{"formula": "Ge5Si", "sg": "C2/m", "xc": "DFT-r2SCAN", "calculated widest DOS gap near the Fermi level E_F [eV]": 0.589, "calculated gap between the highest occupied and lowest unoccupied levels [eV]": 0.589}
{"formula": "Cu3TeS3F", "sg": "R3m", "case": "Se substituting for Te, 1 in 4", "xc": "DFT-HSE06", "calculated widest DOS gap near the Fermi level E_F [eV]": 1.487, "calculated gap between the highest occupied and lowest unoccupied levels [eV]": 1.487}
{"formula": "β-Al2TiO5", "case": "Ni_Al, x_Ni = 25%", "xc": "DD-RSH-CAM", "calculated widest DOS gap near the Fermi level E_F [eV]": 2.343, "calculated gap between the highest occupied and lowest unoccupied levels [eV]": 2.343, "net μ_spin per cell [μ_B]": 1, "maximum local spin moment [μ_B]": 1.295}
{"formula": "hexagonal LiO", "sg": "P63/mmc", "xc": "DFT (LDA)", "calculated widest DOS gap near the Fermi level E_F [eV]": 2.293, "calculated gap between the highest occupied and lowest unoccupied levels [eV]": 2.293, "experimental value": "optical gap = 3.0 eV (powder, 295 K, UV/Vis diffuse reflectance)"}